Computed values

We ran r²SCAN on LiAl3SnSb2 [Imm2] and found that its volume is 26.3 Å3/atom.

When silicon carbide (SiC) [Pbca] is calculated with HSE06, the calculated band gap Eg is 3.55 eV. When SiC (8-layer polytype, P63mc) is measured, the band gap is 2.8 eV (optical).

We ran HSEsol on Rb4LiSn8TeBr19 [P2] and found that its calculated SOC-corrected band gap is 1.78 eV, its mass density is 4.70 g/cm^3 and its energy relative to the most stable decomposition products is 31 meV/atom.

When Mg2TeSe [P3m1] is calculated with r2SCAN+rVV10 with independent particles and HSE06's gap, the variation of the optical absorption onset with polarisation is 0.54 eV, the independent-particle electronic dielectric constant is 4.84, the photovoltaic efficiency limit for an absorber thickness of 500 nm is 4.6 % and the optical absorption coefficient α at 589 nm is 0.00 per μm.

We ran r²SCAN on the (201) surface of MgIn2I4 [P42/mbc] and found that its surface energy per unit area is 0.07 J/m².

When ScAl2N3 [Cmc21] is calculated with r²SCAN (remark: without LO-TO splitting), the ω_max(Γ) is 736 cm^-1.

We ran r²SCAN on K5O [Pmmn] and found that its volume is 52.8 Å3/atom.

When a (21-32)-oriented surface of MoTc [P-3m1] is calculated with r2SCAN+rVV10, the workfunction is 4.43 eV.

When Hg3ZnS4 [I-42m] is calculated with r²SCAN, the magnetic moment is 0.00 μB per atom.

When TmMg7Pd8Sn8 [F-43m] is calculated with r²SCAN, the mass density is 6.99 g/cm^3, the energy relative to the most stable decomposition products is 13 meV/atom and the DOS at the Fermi level is 0.49 per eV per atom.

When Cs2Rb3KTa2O8 [R3] is calculated with r²SCAN, the mass density is 4.58 g/cm^3, the energy relative to the most stable decomposition products is 32 meV/atom and the atomization energy per atom is 5.09 eV atom⁻¹.

We ran r2SCAN+rVV10 on Sn3GeSe8 [P-3m1] and found that its mass density is 5.75 g/cm^3, its energy relative to the most stable decomposition products is 45 meV/atom and its atomization energy per atom is 3.37 eV atom⁻¹.

When a (110)-oriented surface of NaAc3GeTe3 [Pm-3m] is calculated with r2SCAN+rVV10, the surface energy per unit area is 0.74 J/m².

When BiSbTe [P3m1] is calculated with r2SCAN+rVV10, the G is 20 GPa and the Young's modulus is 52 GPa.

When BiGeAsO6 [P312] is calculated with r²SCAN, the calculated band gap Eg is 3.24 eV.

When GaAlP2 [Cm] is calculated with r²SCAN, the mass density is 3.08 g/cm^3, the energy relative to the most stable decomposition products is 169 meV/atom and the atomization energy per atom is 3.77 eV atom⁻¹.